Task: estimate the DFT-r2SCAN result for tetragonal Fe₄Co₃ in I4/mmm.
Answer: lattice parameter along the a axis 2.833 Å, unit-cell parameter c 20.00 Å, volumetric mass density 8.278 g/cm^3, average nearest-neighbor distance ⟨dNN⟩ 2.453 Å and minimum interatomic distance 2.451 Å

In experiments on LaCrO3 (R-3c), a = 5.53, c = 13.354 Å (diffraction).
Q: What does DFT-r2SCAN give for rhombohedral lanthanum orthochromite?
A: The lattice parameter along the a axis is 5.534 Å and the unit-cell parameter c is 13.28 Å.

Task: estimate the DFT-r2SCAN result for tetragonal Nb₄VIr₅ in P4/mmm.
Answer: lattice parameter along the a axis 2.845 Å, unit-cell parameter c 19.02 Å, volumetric mass density 14.93 g/cm^3, average nearest-neighbor distance ⟨dNN⟩ 2.737 Å and minimum interatomic distance 2.607 Å

Task: estimate the DFT-r2SCAN result for an iron substitutional on tin (FeSn) in tetragonal Sc₂TiSnN in P4/mmm (25% Fe substitution) (remark: doubtful: the cells may differ in a second way, such as a distortion that only some of them made, so their differences needn't come from the stated change).
Answer: lattice parameter along the a axis 4.436 Å, unit-cell parameter c 4.107 Å, avg. dopant–NN distance (12 neighbors) 2.972 Å and lattice volume change on a per-atom basis -2.884 %